First-principles data

With PBE, we obtain for rubidium silver fluoride (RbAgF<sub>3</sub>) (space group Pm-3m) (Cmmm starting structure) a bulk elastic modulus of 56 GPa.
Calculations on Bi5SbSe2Te7 (space group P3m1) with rVV10 yield a bulk elastic modulus of 35 GPa.
With PBE, we obtain for Cu a bulk elastic modulus of 139 GPa. When it is measured, the bulk modulus is 133 GPa (typical textbook value).
Calculations on MoNi<sub>2</sub>Al intermetallic (space group Fm-3m) with r2SCAN yield a bulk elastic modulus of 215 GPa.
Calculations on scandium aluminum oxide (ScAlO<sub>3</sub>) (space group R3m) with PBEsol yield a bulk elastic modulus of 206 GPa. Experimentally, ScAlO3 (orthorhombic perovskite, Pnma) has a bulk modulus of 232 GPa (298 K).
With MACE-MPA-0 (machine-learned potential), we obtain for lead zirconium ruthenium oxide (Pb<sub>2</sub>ZrRuO<sub>6</sub>) (space group Fm-3m) a bulk elastic modulus of 162 GPa.
With PET-OMat-S (machine-learned potential), we obtain for PtPdSi2 (space group Pmc21) a bulk elastic modulus of 159 GPa.
With PET-MAD-S 1.6+D3(BJ) (machine-learned potential), we obtain for Zn4SeTe3 (space group R3m) a bulk elastic modulus of 52 GPa.
With PBEsol, we obtain for VFe2Si (space group Fm-3m) (on the lattice of MnFe2Si) a bulk elastic modulus of 296 GPa.
With r²SCAN+D3(BJ), we obtain for cadmium zinc selenide (CdZn<sub>3</sub>Se<sub>4</sub>) (space group P-43m) a bulk elastic modulus of 64 GPa.
Calculations on Sr2TiFeO6 (space group Fm-3m) with PBEsol (remark: doubtful) yield a bulk elastic modulus of 192 GPa.
With r2SCAN, we obtain for nickel silicide (NiSi) (space group Pmmn) a bulk elastic modulus of 185 GPa. In the lab, NiSi (Pmmn) shows a bulk modulus of 162 GPa (powder, 300 K, diamond anvil cell XRD to 44 GPa).
With rigid-ion Morse (force field), we obtain for Ge2 O5 Zn1 (space group P-1) a bulk elastic modulus of 106 GPa.
Calculations on As1 In2 Sb1 (space group P-4m2) with PBE yield a bulk elastic modulus of 42 GPa.
With vdW-DF-C09, we obtain for SrInSn intermetallic (space group P6<sub>3</sub>/mmc) a bulk elastic modulus of 37 GPa.
Calculations on N2 O1 Si1 Ti1 (space group Cc) with SevenNet-0 (machine-learned potential) yield a bulk elastic modulus of 109 GPa.
Calculations on tantalum niobium silicide (Ta<sub>3</sub>Nb<sub>3</sub>Si<sub>4</sub>) (space group Amm2) with MACE-MPA-0 (machine-learned potential) yield a bulk elastic modulus of 233 GPa.
With MACE-MPA-0+D3(BJ) (machine-learned potential), we obtain for Bi1 O14 Pb4 Sb3 (space group R-3m) a bulk elastic modulus of 130 GPa.
With LDA, we obtain for B2 ScCu (space group Pm-3m) a bulk elastic modulus of 106 GPa.
Calculations on double perovskite LiSr2ReO6 (space group Fm-3m) with PBEsol yield a bulk elastic modulus of 104 GPa.
Calculations on tantalum niobium carbide (Ta<sub>2</sub>NbC<sub>3</sub>) (space group P-62c) with PBEsol yield a bulk elastic modulus of 270 GPa.
Calculations on magnesium zinc telluride (MgZnTe<sub>2</sub>) (space group P-4m2) with PBEsol yield a bulk elastic modulus of 43 GPa.
Calculations on Ag5 Cl3 I2 (space group Immm) with PBEsol yield a bulk elastic modulus of 52 GPa.
Calculations on rocksalt SnSe (space group Fm-3m) with r2SCAN yield a bulk elastic modulus of 54 GPa. In the lab, SnSe (Pnma) shows a bulk modulus of 31 GPa (isothermal).